First-principles data

With HSE06, we obtain for K3SnTe3 (space group P2_1/c) a calculated band-gap energy of 2.02 eV.
With HSE06, we obtain for Co10Ge3O16 (space group R-3m) a calculated band-gap energy of 3.36 eV.
Calculations on Ag2SbSe3 (space group Pnma) with HSE06 yield a calculated band-gap energy of 0.00 eV.
With HSE06, we obtain for NiPt(CN)6 (space group Fm-3m) a calculated band-gap energy of 6.11 eV.
Calculations on CuNbTe2 (space group Pm) (NM calculation) with r2SCAN+rVV10 yield a calculated band-gap energy of 0.00 eV.
Calculations on MgCr2Se4 (space group Fd-3m) with HSE06 yield a calculated band-gap energy of 1.59 eV.
Calculations on LiMgAu (space group P3m1) with HSE06 yield a calculated band-gap energy of 0.00 eV.
Experimentally, Cu2CdGeSe4 (I-42m) has a band gap of 1.2 eV (tetragonal stannite, single crystal, 300 K, optical absorption). With HSE06, we obtain for tetragonal Cu2CdGeSe4 a calculated band-gap energy of 0.87 eV.
With r2SCAN+rVV10, we obtain for KFeH4P4O14 (space group P-1) a calculated band-gap energy of 2.39 eV.
With HSE06, we obtain for CaMgSb2 (space group Pnma) a calculated band-gap energy of 0.00 eV.
Calculations on TbNb2N4 (space group Cmcm) with r2SCAN (remark: 4f levels left out) yield a calculated band-gap energy of 0.00 eV.
Calculations on K2CuAsSe4 (space group Fddd) with HSE06 yield a calculated band-gap energy of 1.36 eV.
Calculations on Na3PO4 (space group Pmn21) with r2SCAN yield a calculated band-gap energy of 4.66 eV.
With GW (G₀W₀@r2SCAN), we obtain for tetragonal Mg2TiO4 (start: r²SCAN) a calculated band-gap energy of 6.15 eV.
With HSE06, we obtain for Ba3Ta6Si4O26 (space group P-62m) a calculated band-gap energy of 4.65 eV.
With r2SCAN0, we obtain for BaSr7Sn8F48 (space group Fm-3m) a calculated band-gap energy of 9.60 eV.